Computed values

* Heusler Co2FeGe (#225), -0.8% [111] uniaxial strain: LAK magnetic moment 1.50 μ_B/atom [experiment: unstrained Co2FeGe (Fm-3m): net moment = 1.44 μB/atom]
* monoclinic CdNa2GeSe2S2 (#5): LDA hole conductivity effective mass (directional harmonic mean) 0.783 mₑ
* rhombohedral PbMgF6 (#148): r2SCAN+D3(BJ) (remark: doubtful: it includes the strain energy of another functional's geometry) formation energy -2.79 eV atom⁻¹
* monoclinic VTa2N3 (#8): r2SCAN theoretical density 12.47 g/cm3, average distance from each atom to its closest neighbor 2.145 Å, lattice parameter along the a axis 7.502 Å, b 2.892 Å, c-axis lattice parameter 5.714 Å, conventional unit cell angle β 102.2 °
* monoclinic BiOI (#12): r2SCAN+D3(BJ) mean atomic volume 26.8 Å^3/atom [experiment: BiOI (P4/nmm): volume = 24.34 Å³/atom (295 K, diffraction)]
* cubic GaYF6 (#225): PET-MAD-S 1.6 (machine-learned potential) polycrystalline shear modulus in the Voigt-Reuss-Hill approximation 38.88 GPa, E_Hill 102.5 GPa, elastic stiffness coefficient c11 238.3 GPa, elastic stiffness coefficient c12 21.89 GPa, elastic stiffness coefficient c44 16.31 GPa, Poisson's ratio ν_H in the Hill approximation 0.318
* tetragonal Sn3Mn4Mg4Ge (#107): PBEsol bulk modulus 77 GPa
* tetragonal In2Ca3O6 (#139): r2SCAN+D3(BJ) mean atomic volume 14.3 Å^3/atom
* monoclinic GdSrO4 (#8), lattice fixed to that of SrLaO4: TM electron spin polarization in an energy window around E_F 93.31 %, maximum spin magnetic moment on a single atom 6.736 μB
* rhombohedral BiOsBa2O6 (#148), +1.5% [1-100] uniaxial strain: SOGGA (remark: not the ground state) mean atomic volume 15.1 Å^3/atom
* orthorhombic InRb3P2 (#72): PBEsol (remark: without LO-TO splitting) top zone-centre optical mode 264 cm^-1
* cubic Cd2CaSr (#225), lattice fixed to that of SrCaAg2: PBEsol bulk resistivity at room temperature 17.0 micro-ohm cm